DFT results

When Co₂₁NiPt₂ (space group Immm) is calculated with r2SCAN, the volume is 11 Å³/atom. We ran MACE-MPA-0 (machine-learned potential) on AuHgS (space group C2/m) and found that its volume is 26 Å³/atom. When Pt₄Ni₅PdCu₂ (space group I4mm) is calculated with EAM (force field), the volume is 13 Å³/atom. When PdAuAgIn (space group I-4m2) is calculated with r2SCAN, the volume is 17 Å³/atom. We ran PET-OMat-S (machine-learned potential) on Co₂ZnGe (space group P4/mmm) and found that its volume is 12 Å³/atom. Experiment gives Sb2OS2 (P-1) a volume of 21.36 Å³/atom (diffraction). When antimony oxysulfide (Sb₂OS₂) (space group C2/m) is calculated with WC, the volume is 21 Å³/atom. We ran r2SCAN+D3(BJ)-ATM on YZn₂Ga₂ (space group I4/mmm) and found that its volume is 18 Å³/atom. When Ta₅Rh (space group P4/mmm) is calculated with r2SCAN+D3(BJ)-ATM, the volume is 17 Å³/atom. When Co3NiMn4 (space group Im-3m) is calculated with r2SCAN, the volume is 12 Å³/atom. We ran r2SCAN on Pd₂Se₃ (space group R-3c) and found that its volume is 20 Å³/atom. When GeSc₂Te₄ (space group I-4m2) is calculated with PET-OMat-S (machine-learned potential), the volume is 29 Å³/atom. We ran SevenNet-l3i5+D3(BJ) (machine-learned potential) on Ti₃Pt₂NiSi₃ (space group Imm2) and found that its volume is 16 Å³/atom. When double perovskite Ba₂CaTeO₆ is calculated with PBEsol, the volume is 15 Å³/atom. We ran r2SCAN on Ca₄FeO₅ (space group I4/m) and found that its volume is 13 Å³/atom. When LuPdPb (space group P-62m) is calculated with r2SCAN, the volume is 22 Å³/atom. We ran LDA on CrGa₂S₄ (space group P-3m1) (remark: doubtful) and found that its volume is 18 Å³/atom. When Ge₂Ga₂Bi₂SeS (space group Pm) is calculated with rev-vdW-DF2, the volume is 28 Å³/atom. Experimentally, CsO4Br (I41/amd) has a volume of 20.42 Å³/atom (diffraction). When CsO₄Br (space group I4₁/amd) is calculated with r2SCAN, the volume is 20 Å³/atom. When ScPt₂Si (space group Cmcm) is calculated with r2SCAN, the volume is 16 Å³/atom. When Si₂As₂O (space group Cmc2₁) is calculated with LAK, the volume is 21 Å³/atom. When Mn₃ReO₆ (space group P2₁/c) is calculated with r2SCAN (remark: not the ground state; doubtful: the run may have ended in a false, metastable or unconverged electronic or spin state), the volume is 10 Å³/atom. In the lab, BaTiO3 (R3m) shows a volume of 12.83 Å³/atom (diffraction). We ran MACE-MPA-0 (machine-learned potential) on barium titanate (BaTiO₃) (space group C2/m) and found that its volume is 17 Å³/atom. We ran PET-OMat-S+D3(BJ) (machine-learned potential) on Ba₂CuAgNi₂F₁₂ (space group C2) and found that its volume is 16 Å³/atom. When Hf4Zr3Ti3CuRh (space group R3m) is calculated with r2SCAN, the volume is 20 Å³/atom. When Zr₂Pt₂AlBi (space group I-42d) is calculated with PET-OMat-S+D3(BJ) (machine-learned potential), the volume is 21 Å³/atom. When Hf₃Cr₂FeAu₃Si₆ (space group F222) is calculated with r2SCAN, the volume is 16 Å³/atom. We ran Stillinger-Weber (force field) on Zn4CdS4Se (space group I-4) and found that its volume is 22 Å³/atom. We ran PET-OMat-S (machine-learned potential) on YFeSi (space group P4/nmm) and found that its volume is 18 Å³/atom. We ran MACE-MPA-0 (machine-learned potential) on K₂HSBr (space group P2₁/m) and found that its volume is 29 Å³/atom. We ran r2SCAN on Sr₄BiTe₂Br (space group I4/mmm) and found that its volume is 38 Å³/atom. When RbZnAuTe₂ (space group Cmme) is calculated with MACE-MPA-0 (machine-learned potential), the volume is 35 Å³/atom. When CaMg5Ag2 (space group Immm) is calculated with MACE-MPA-0 (machine-learned potential), the volume is 24 Å³/atom.